{"compound": "orthorhombic Fe₃Co₃Pb₂C₂", "space_group": "Pmmm", "system": "+1% biaxial strain in the (100) plane", "method": "SevenNet-0 (machine-learned potential)", "volume [Å³/atom]": 12.2}
{"compound": "monoclinic ordered WSe₁.₅Te₀.₅", "space_group": "Cm", "method": "rVV10", "volume [Å³/atom]": 22.7}
{"compound": "monoclinic SnGe₅S₆", "space_group": "Pm", "method": "PBEsol", "volume [Å³/atom]": 20.3}
{"compound": "4H-silicon carbide", "system": "+4.5% biaxial strain in the (0001) plane", "experiment": "unstrained SiC (R3m): volume 10.36 Å³/atom (diffraction)", "method": "PBEsol", "volume [Å³/atom]": 11.2}
{"compound": "cubic CuPdNiGa", "space_group": "F4̄3m", "system": "at 10 GPa", "method": "CHGNet 0.3.0 (machine-learned potential)", "volume [Å³/atom]": 12.3}
{"compound": "LiLaF4", "space_group": "P-6m2", "method": "PBEsol", "volume [Å³/atom]": 12.1}
{"compound": "orthorhombic KLaSi₄", "space_group": "Pmmm", "system": "+2% biaxial strain in the (100) plane", "method": "PBE", "volume [Å³/atom]": 23.7}
{"compound": "monoclinic TaVH", "space_group": "Cm", "method": "PBEsol", "volume [Å³/atom]": 11.0}
{"compound": "tetragonal Ca₄PSbO", "space_group": "I4mm", "system": "+1.6% biaxial strain in the (001) plane", "method": "SevenNet-l3i5 (machine-learned potential)", "volume [Å³/atom]": 24.8}
{"compound": "fluorite-type cobalt disilicide", "system": "-3% uniaxial strain along [110]", "experiment": "unstrained CoSi2 (Fm-3m): volume 12.87 Å³/atom (diffraction)", "method": "MACE-MPA-0 (machine-learned potential)", "volume [Å³/atom]": 12.8}
{"compound": "trigonal copper chromium disulfide", "space_group": "P3̄m1", "experiment": "CuCrS2 (R3m): volume 16.35 Å³/atom (diffraction)", "method": "r²SCAN", "volume [Å³/atom]": 15.1}
{"compound": "orthorhombic HfTa₃Si₄", "space_group": "Pmm2", "method": "PBE", "volume [Å³/atom]": 16.5}
{"compound": "rhombohedral Ge₂SiN₄", "space_group": "R3m", "method": "PBEsol", "volume [Å³/atom]": 9.4}
{"compound": "tetragonal In₂AlSb₃", "space_group": "I4̄m2", "method": "PET-OMat-S (machine-learned potential)", "volume [Å³/atom]": 34.3}
{"compound": "triclinic Sc₃Al₂InN₆", "space_group": "P1̄", "system": "P-1 order with 36% unlike pairs", "method": "PBEsol", "volume [Å³/atom]": 10.6}
{"compound": "rhombohedral tellurium trioxide", "space_group": "R3̄c", "system": "at 15 GPa", "experiment": "TeO3 (R-3c) at ambient pressure: volume 11.27 Å³/atom (diffraction)", "method": "PBE", "volume [Å³/atom]": 10.7}
{"compound": "tetragonal Sr₂NbZrO₆", "space_group": "P4/mmm", "method": "PBE", "volume [Å³/atom]": 13.9}
{"compound": "orthorhombic tridymite (silica)", "space_group": "C222₁", "experiment": "volume 15.08 Å³/atom (diffraction)", "method": "BKS (force field)", "volume [Å³/atom]": 14.8}
{"compound": "rhombohedral RuCo₃Si₄", "space_group": "R3", "system": "+1% biaxial strain in the (0001) plane", "method": "PBE", "volume [Å³/atom]": 11.7}
{"compound": "cubic ordered Mg₂Sn₀.₅Si₀.₅O₄", "space_group": "F4̄3m", "method": "rSCAN", "volume [Å³/atom]": 10.4}
{"compound": "trigonal CdMnS₂", "space_group": "P3m1", "method": "PET-OMat-S (machine-learned potential)", "remark": "not the ground state", "volume [Å³/atom]": 24.1}
{"compound": "A15 V₃Pt", "space_group": "Pm3̄n", "system": "+2% uniaxial strain along [001]", "experiment": "unstrained V3Pt (Pm-3n): volume 13.89 Å³/atom (diffraction)", "method": "PBE", "volume [Å³/atom]": 14.1}
{"compound": "monoclinic LaCuSTe", "space_group": "P2₁/c", "system": "-0.75% biaxial strain in the (010) plane", "experiment": "unstrained LaCuSTe (P21/c): volume 23.46 Å³/atom (153 K, diffraction)", "method": "CHGNet 0.3.0 (machine-learned potential)", "volume [Å³/atom]": 23.8}
{"compound": "monoclinic FeCo₂Ni₃", "space_group": "C2/m", "method": "MACE-MPA-0 (machine-learned potential)", "volume [Å³/atom]": 11.1}
{"compound": "B2 MgLi", "space_group": "Pm-3m", "method": "r²SCAN", "volume [Å³/atom]": 20.2}
{"compound": "monoclinic ordered Ba₀.₅Sr₀.₅TiO₃", "space_group": "Cm", "system": "-1% uniaxial strain along [010]", "method": "rigid-ion Morse (force field)", "remark": "doubtful", "volume [Å³/atom]": 12.4}
{"compound": "thortveitite-type indium disilicate", "experiment": "volume 11.89 Å³/atom (300 K, diffraction)", "method": "PET-OMat-S+D3(BJ) (machine-learned potential)", "volume [Å³/atom]": 12.2}
{"compound": "Sr2SnTiO6", "space_group": "P4/mmm", "method": "MACE-MPA-0 (machine-learned potential)", "volume [Å³/atom]": 13.0}
{"compound": "trigonal Sn₃S₂Se₄", "space_group": "P3m1", "system": "-0.75% uniaxial strain along [1-100]", "method": "PBE+D3(BJ)", "volume [Å³/atom]": 24.5}
{"compound": "MgCd3S4", "space_group": "Amm2", "system": "-3% uniaxial strain along [001]", "method": "PET-OMat-S (machine-learned potential)", "volume [Å³/atom]": 25.2}
{"compound": "cubic STO", "system": "+0.8% biaxial strain in the (110) plane", "experiment": "unstrained SrTiO3 (Pm-3m): volume 11.91 Å³/atom (diffraction)", "method": "rigid-ion Morse (force field)", "volume [Å³/atom]": 12.2}
{"compound": "hexagonal MgFeGe", "space_group": "P6̄2m", "method": "r²SCAN", "remark": "doubtful", "volume [Å³/atom]": 16.0}